CdSrICl3 (R3m) | DD-r2SCANH | calculated bandgap energy: 4.23 eV
AgZnInTe3 (P1) | HSE06 | calculated bandgap energy: 0.99 eV
MgBe5S2Te4 (P3m1) | HSE06 | calculated bandgap energy: 1.44 eV
Ti3Os (Immm) | HSE06 | calculated bandgap energy: 0.00 eV
In3TeSeS (P3m1) | PBEsol | calculated bandgap energy: 0.00 eV
scheelite CaWO4, uniaxial strain ∥ [001]: +2% | HSE06 | calculated bandgap energy: 5.84 eV
TiMoNbIr (F-43m), fixed TiTaNbIr cell | HISS | calculated bandgap energy: 0.00 eV
CdPbTe2 (R3m) | evGW0@r2SCAN | calculated bandgap energy: 1.24 eV
VCuAl2 (P4/mmm) | WC | calculated bandgap energy: 0.00 eV
In2AlGaSe6 (P1), at p = 4 GPa | r2SCAN | calculated bandgap energy: 1.52 eV
GdIr2Si2 (I4/mmm), +1% biaxial strain in the (001) plane | PBEsol | calculated bandgap energy: 0.00 eV
La2Sc3P4As (Imm2), ε_biax = +0.8% in the (010) plane | MN15-L | calculated bandgap energy: 0.00 eV
LaTlSTe (R3m) | HSE06 | calculated bandgap energy: 2.11 eV
AlGa3CO4 (Cc) | r2SCAN+D4 | calculated bandgap energy: 3.54 eV
MoRu (Pmmn) | SG4 | calculated bandgap energy: 0.00 eV [experimental value: Mo0.5Ru0.5 (alloy): band gap = 0 eV (a metal, no gap)]
Ta2Al3 (Fdd2) | r2SCAN | calculated bandgap energy: 0.00 eV
Ga5Al3TeSe7 (P3m1) | rVV10 | calculated bandgap energy: 0.26 eV
Zr2Pt2GaSb (I-42d), uniaxial strain ∥ [110]: +2.4% | DD-PBE0 | calculated bandgap energy: 1.19 eV
zinc-blende MgTe | DSH | calculated bandgap energy: 3.73 eV [experimental value: band gap = 3.5 eV (quoted in the Experimental column of Table 1)]
InAlN2 (Pmc21) | HSE03 | calculated bandgap energy: 2.29 eV [experimental value: Al0.5In0.5N (alloy, wurtzite, P63mc): optical gap = 2.56 eV (film, sputtered on sapphire, degenerate n-type 10^20-10^21 cm-3, Burstein-Moss shifted)]
K2ZnCdSTe2 (Cm) | DD-r2SCANH | calculated bandgap energy: 3.09 eV
IrCu2Al (F-43m) | LDA+SOC | calculated bandgap energy: 0.00 eV
AuCuSc2O4 (P-6m2), at p = 4 GPa | AM05 | calculated bandgap energy: 2.00 eV
Sc2InSe (R-3m) | HSE06 | calculated bandgap energy: 0.00 eV
Ba2IrZnO6 (Fm-3m), ε_biax = +1% in the (001) plane | HSE06 (remark: not the ground state) | calculated bandgap energy: 1.54 eV
Sc2YAl2N5 (R3m), ε_biax = +1.5% in the (0001) plane | HISS | calculated bandgap energy: 1.76 eV
Cs2MgGeTe4 (I-42m) | SCAN | calculated bandgap energy: 1.24 eV
AgIn3 (P4/mmm) | HSE06 | calculated bandgap energy: 0.00 eV
Sc2Al2AsS3 (Imm2) | r2SCAN | calculated bandgap energy: 0.00 eV
SrCu2In5 (C2/m) | r2SCAN | calculated bandgap energy: 0.00 eV
CdCN2 (R-3m), uniaxial strain ∥ [11-20]: -1.5% | HSE06 | calculated bandgap energy: 3.56 eV
MgCd2ZnSe4 (Pm), at p = 1 GPa | DD-RSH-CAM | calculated bandgap energy: 2.68 eV